DFT results

According to r2SCAN+D3(BJ)-ATM, BaBiPO6 [P312] (remark: without LO-TO splitting) has a top zone-centre optical mode of 717 cm⁻¹.

At the PBEsol level, Ga5N2As3 [I-4m2] (remark: without LO-TO splitting) shows a top zone-centre optical mode of 479 cm⁻¹.

At the PBEsol level, MoAsP [C2/m] (remark: without LO-TO splitting) shows a top zone-centre optical mode of 350 cm⁻¹.

According to r²SCAN, BaCaPCl [R3m] (remark: without LO-TO splitting) has a top zone-centre optical mode of 254 cm⁻¹.

According to PBEsol, HgZn3Se4 [P3m1] (remark: without LO-TO splitting) has a top zone-centre optical mode of 231 cm⁻¹.

Measurements on unstrained SnS2 (P-3m1) find a highest zone-centre phonon of 339 cm⁻¹ (single crystal, room-temperature far-infrared reflectivity). At the CHGNet 0.3.0 (machine-learned potential) level, SnS2 [Fd-3m] (-3.6% uniaxial strain along [001], other dimensions held) (remark: without LO-TO splitting) shows a top zone-centre optical mode of 288 cm⁻¹.

At the r²SCAN level, CuAlSnTe4 [I-4] (remark: without LO-TO splitting) shows a top zone-centre optical mode of 300 cm⁻¹.

At the SevenNet-0 (machine-learned potential) level, CuHg2GaSe4 [I-4] (remark: without LO-TO splitting) shows a top zone-centre optical mode of 216 cm⁻¹.

At the HSE06 level, K4Cu4SeS3 [Imm2] (ε_biax = -2.4% in the (010) plane) (remark: without LO-TO splitting) shows a top zone-centre optical mode of 339 cm⁻¹.

According to PBEsol, RbCd4P2Bi [R-3m] (remark: without LO-TO splitting) has a top zone-centre optical mode of 261 cm⁻¹.

According to r²SCAN, RbNa2H3 [Immm] (+1.5% [001] uniaxial strain) (remark: without LO-TO splitting) has a top zone-centre optical mode of 871 cm⁻¹.

At the r²SCAN level, Mg3Hf4Zr2 [P-1] (at 4 gigapascals) (remark: without LO-TO splitting) shows a top zone-centre optical mode of 270 cm⁻¹.

At the r²SCAN level, Zn2Sn2Bi3As [C2] (remark: without LO-TO splitting) shows a top zone-centre optical mode of 224 cm⁻¹.

At the PBEsol level, In5AsSb4 [I-4m2] (remark: without LO-TO splitting) shows a top zone-centre optical mode of 195 cm⁻¹.

At the PBEsol level, SrAgIn [Imm2] ((001) biaxial strain, ε∥ = -2.25%, ε⊥ = 0) (remark: without LO-TO splitting) shows a top zone-centre optical mode of 151 cm⁻¹.

At the MACE-MPA-0 (machine-learned potential) level, Si2Ge3C [Imm2] (ε_biax = +0.5% in the (001) plane) (remark: without LO-TO splitting) shows a top zone-centre optical mode of 481 cm⁻¹.